Bi4Sb2SeTe8 in P3m1, #156, neutral antisite Bi on the Sb sublattice (site 2 of 2), 45-atom cell, from the pure elements / r²SCAN+D3(BJ) / E_f: -0.37 eV
RuAl2 in I4/mmm, #139, Ge replacing Al, 1 in 32 / SCAN / energy of substitution: 1.09 eV
Sc3Ir2Zn in P4/mmm, #123, neutral antisite Ir on the Sc sublattice (14-fold site), 24-atom cell, from the pure elements / vdW-DF2 (remark: doubtful: it includes the strain energy of another functional's geometry) / E_f: 0.93 eV
D022 TaPd3, Au replacing Pd (site 2 of 2), 1 in 27 / r²SCAN+SOC / D(E) averaged from about 0.4 eV below to about 0.4 eV above E_F: 0.368 states/eV per atom
HfZrSe3Te in C2/m, #12, neutral Se vacancy (next to 2 Hf and 1 Zr), 36-atom cell / rVV10 (remark: doubtful) / total spin moment m_s of the cell: 0.166 μ_B / largest atomic spin magnetic moment: 0.019 μ_B
GdNi2 in Fd-3m, Lu substituting for Gd, 1 in 8 / TM (remark: doubtful) / D(E) averaged from about 0.4 eV below to about 0.4 eV above E_F: 0.662 states/eV per atom / spin polarization near the Fermi level: 1.26 % / total spin moment m_s of the cell: 7.013 μ_B / largest atomic spin magnetic moment: 6.783 μ_B
BaMgAu2Zn2(10-10) in P-3m1, #164, 15.6 Å film / GGA-PBEsol / E_surf: 1.05 J m⁻²
MgZrPdCu(110) in F-43m, #216, 9.1 Å film / DFT-LDA (remark: doubtful: it includes the strain energy of another functional's geometry) / E_surf: 1.60 J m⁻²
Li2S(11-20) in P63/mmc, #194, 3.9 Å film / HSE06@PBE / CBM depth below vacuum: 1.51 eV
Fe2Co2Al in R-3m, #166 / EAM (force field) / volume per atom: 12.1 Å³/atom
AA-stacked graphite (C), two-dimensional (2D) nanosheet, 4 layers / r²SCAN+rVV10 (remark: doubtful) / work function Φ: 4.31 eV [experimental value: C (graphene, P63/mmc): work function 4.6 eV (monolayer)]
rock-salt SnSe(110) in Fm-3m, #225, 14.7 Å film / GGA-PBEsol / work function Φ: 4.14 eV [experimental value: SnSe (Pnma): work function 3.9 eV]
Sn3Si5C3Ge5 in Pm, #6, Bi replacing Ge (site 1 of 5), 1 in 10 / PBEsol+D3 / D(E) averaged from about 0.4 eV below to about 0.4 eV above E_F: 0.153 states/eV per atom
MgPd6Zn5 in Cmmm, #65 / PET-OMAD-S (machine-learned potential) / volume per atom: 14.0 Å³/atom
RbAgH2Br4(010) in I222, #23, 4.0 Å film / r2SCAN meta-GGA / calculated minimum direct energy gap: 4.148 eV
double perovskite Ca2OsInO6, neutral interstitial F atom, 40-atom cell, from the pure elements / HSE06 hybrid DFT (remark: not the ground state; doubtful: it includes the strain energy of another functional's geometry) / E_f: 0.24 eV